First-principles data

crystal & symmetry & functional & result & experiment \\
\hline
hexagonal Sc3In & P63/mmc & optB86b-vdW & local spin moment on Sc 0.33 Bohr magnetons & ordered moment = 0.066 μB (for Sc, magnetisation) \\
cubic Laves phase ScCo₂ & - & vdW-DF2 & local spin moment on Sc 0.25 Bohr magnetons; local spin moment on Co 1.10 Bohr magnetons & - \\